SnS2 [Fd-3m]; DFT (LDA); theoretical direct band gap 0.981 eV [lab value: SnS2 (CdI2 type (C6), P-3m1): smallest direct gap 2.88 eV (direct transition, optical absorption)]
ordered W0.5Mo0.5 [P4/mmm]; RPBE; formation energy 0.00 eV per atom
LiLaTi2O6 [P4/mmm]; SevenNet-l3i5 (machine-learned potential); bulk modulus B_0 178 GPa
TiO2 [Fd-3m], +2.25% biaxial strain in the (001) plane; GW (G0W0 from PBE); theoretical direct band gap 5.528 eV [lab value: unstrained TiO2 (anatase, I41/amd): smallest direct gap 3.98 eV (experiment quoted from earlier work)]
Mn2PtNi5 [Cmmm]; MACE-MPA-0 (machine-learned potential); formation energy -0.19 eV per atom
TaWMo2P4 [P-6m2]; DFT-PBE; average DOS within approximately ±0.2 eV of the Fermi level 0.817 states/eV per atom
NbWMo2S5Se3, sheet, -2% biaxial strain in its plane; GFN1-xTB (tight binding); average DOS within approximately ±0.2 eV of the Fermi level 0.589 states/eV per atom; energy relative to the unstrained structure 7.510 meV/atom; average in-plane stress (tensile positive) -1.990 N/m
VTe2 [P-3m1]; PET-OMat-S (machine-learned potential); volume per atom 27.4 Å³ per atom [lab value: VTe2 (C2/m): volume 24.47 Å³/atom (diffraction)]
Ta4WN5 [P-6m2], +1% uniaxial strain along [0001]; PET-OMat-S (machine-learned potential); energy relative to the unstrained structure 2.040 meV/atom; uniaxial normal stress (compression negative) 5.934 GPa
Pt3TeSe5 [P31m]; rev-vdW-DF2; average DOS within approximately ±0.2 eV of the Fermi level 0.296 states/eV per atom
BiAl3O6 [R3]; MACE-MPA-0 (machine-learned potential) (remark: without LO-TO splitting); ω_max(Γ) 724 cm⁻¹
Cu4As2Se [P-6m2]; DFT-r2SCAN; average DOS within approximately ±0.2 eV of the Fermi level 0.588 states/eV per atom